formula, symmetry, case, functional, remark, result, lab value
MgLa2CrO6, R-3, -0.8% biaxial strain in the (0001) plane, WC, -, magnetization M 0.20 μB/atom, -
Rb3TaTe4, I-43m, -, r2SCAN, -, single-crystal elastic constant C11 26.48 GPa; single-crystal elastic constant C12 4.36 GPa; single-crystal elastic constant C44 -2.67 GPa, -
ReF6, R-3, at 4 GPa, PBEsol+SOC, -, maximum local spin moment 0.686 Bohr magnetons; maximum absolute local orbital moment 0.398 Bohr magnetons, -
Zr4NbN4, I4/m, -, MACE-MPA-0 (machine-learned potential), -, volume 13.1 Å³/atom, -
hexagonal Fe2CuAuO4, "P-6m2, #187", -, SCAN+rVV10, -, magnetization M 1.24 μB/atom, -
monoclinic NiW2TiSi4, "Pm, #6", -, SevenNet-l3i5 (machine-learned potential), -, volume 14.1 Å³/atom, -
monoclinic Ir4BSi, "C2/m, #12", -, r2SCAN, -, average of the 10 shortest interatomic distances from the Ir site 2.631 Å, -
cubic VMnSrBaO6, "F-43m, #216", -, PET-OMat-S (machine-learned potential), -, lowest optical phonon frequency at Γ (imaginary shown as negative) -585.5 cm-1, -
wurtzite CdO, P63mc, -2% uniaxial strain along [11-20], AM05, -, volume 16.4 Å³/atom, unstrained CdO (Fm-3m): volume 12.94 Å³/atom (diffraction)
cubic TlCaNaSi, "F-43m, #216", -, PET-OMat-S (machine-learned potential), -, volume 25.3 Å³/atom, -
monoclinic RbBrI6, "C2/m, #12", fixed CsBrI6 cell, PBEsol, -, mean distance to the closest neighbouring atom 2.933 Å; average of the 6 shortest interatomic distances from the Rb site 3.604 Å, -
tetragonal Al5W2Ta, "P4/mmm, #123", -, HSE06, -, volume 15.4 Å³/atom, -
rhombohedral CuPtCo3, "R3m, #160", at a pressure of 10 GPa, PBEsol+DMFT, -, calculated band gap 0.00 eV, -
trigonal Zn5MgS4Se2, "P3m1, #156", at a pressure of 2 GPa, r2SCAN+D4, -, me* 0.19 m_0, -
orthorhombic VNO2Cl6, "Cmmm, #65", -, DD-r2SCANH, -, calculated lowest direct bandgap 2.064 eV, -
trigonal ZrPt2S3Te3, "P3m1, #156", -, r2SCAN+rVV10, -, volume 23.9 Å³/atom, -
α-Ta, -, (111) plane strained biaxially by -0.5%, GAM, -, volume 18.2 Å³/atom, unstrained Ta (Im-3m): volume 18.06 Å³/atom (diffraction)
CO2 phase III, -, -, LDA, -, relative energy vs. the P42/mnm polymorph 2.94 meV/atom, -
MgMnRu2, R-3m, -, HSE06, -, magnetization M 0.37 μB/atom, -
cubic Cs3SO4Cl, "P-43m, #215", -, r2SCAN+rVV10, doubtful, directionally averaged hole effective mass (harmonic mean) 5.018 m_0, -
orthorhombic Ni2PdCo3Fe2, "Cmmm, #65", -, HSE06, doubtful: it includes the strain energy of another functional's geometry, ΔHf -0.18 eV per atom, -
cubic InCuIrTa, "F-43m, #216", -, r2SCAN, -, density 14.37 g/cm³; mean distance to the closest neighbouring atom 2.746 Å; lattice parameter a 6.341 Å; average of the 8 shortest interatomic distances from the Ta site 2.746 Å, -
HfZrSn2As2, I-4m2, -, OFR2, -, DOS near EF (about ±0.4 eV) 0.437 states/eV per atom, -
rhombohedral Ga2S2Se, "R-3m, #166", -, HSE06+D3(BJ), doubtful, calculated lowest direct bandgap 0.901 eV, -
monoclinic BiO2, "C2/c, #15", (001) plane strained biaxially by +2%, PBEsol, -, volume 14.4 Å³/atom, unstrained BiO2 (C2/c): volume 13.98 Å³/atom (diffraction)
rhombohedral SnAu5, "R32, #155", (11-20) plane strained biaxially by -3%, TPSS, -, DOS near EF (about ±0.2 eV) 0.299 states/eV per atom, -
vacancy-ordered double perovskite Rb2SeBr6, "Fm-3m, #225", at a pressure of 4 GPa, r2SCAN, -, calculated lowest direct bandgap 2.099 eV, -
trigonal ordered Mg0.5Zn1.5RhSi, "P3m1, #156", -, OFR2, -, DOS near EF (about ±0.2 eV) 0.187 states/eV per atom, -
trigonal MoBaPO6, "P312, #149", -, PBEsol+SOC, -, maximum local spin moment 0.778 Bohr magnetons; maximum absolute local orbital moment 0.005 Bohr magnetons, -
monoclinic NbK2Cl2Br4, "C2/m, #12", at a pressure of 0.5 GPa, MACE-MPA-0 (machine-learned potential), -, volume 31.4 Å³/atom, -
tetragonal AlNaGeSe4, "I-4, #82", -, PET-OMAD-S (machine-learned potential), -, isotropic shear modulus μ (Hill approximation) 12.03 GPa; Young's modulus (Voigt–Reuss–Hill average) 30.24 GPa; single-crystal elastic constant C11 44.11 GPa; single-crystal elastic constant C12 9.18 GPa; single-crystal elastic constant C13 15.15 GPa; single-crystal elastic constant C33 23.97 GPa, -
C18H4F4N4Te4, P-1, -, rVV10, -, incompressibility 15 GPa, -